Computed values

crystal	symmetry	system	functional	remark	calculated width of the largest electronic gap close to E_F [eV]	calculated occupied-unoccupied gap [eV]	expt.
lithium hexatitanate (Li₂Ti₆O₁₃)	C2/m	N on the O site (site 2 of 7), with 7.69% nitrogen	WC	-	1.905	0.077	undoped Li2Ti6O13 (C2/m): band gap = 3.52 eV (powder)
X1-lutetium monosilicate	-	-	DD-RSH-CAM	-	8.120	8.120	Lu2SiO5 (C2/c): optical gap = 6.6 eV (8 K)
ordered Mg₀.₅Zn₀.₅Se	Cm	neutral interstitial O atom, supercell size: 24 atoms	GGA-PBEsol	doubtful: it relaxed to a cell whose proportions differ from the given one's by over 8%	1.787	1.787	-
AlIn₈As₉	Cm	middle one of the dopant pairs	r2SCAN+D4	-	0.446	0.446	-